In experiments on Ag (P63/mmc), the volume is 18.04 Å³/atom (diffraction).
Task: estimate the EAM (force field) result for 4H hexagonal silver.
Answer: atomic volume 17.2 Å³ per atom

In the lab, LiZnN (F-43m) shows a band gap of 1.91 eV (at an unstated temperature).
Task: estimate the GW (G₀W₀@PBEsol) result for Nowotny–Juza lithium zinc nitride.
Answer: calculated electronic band gap 1.53 eV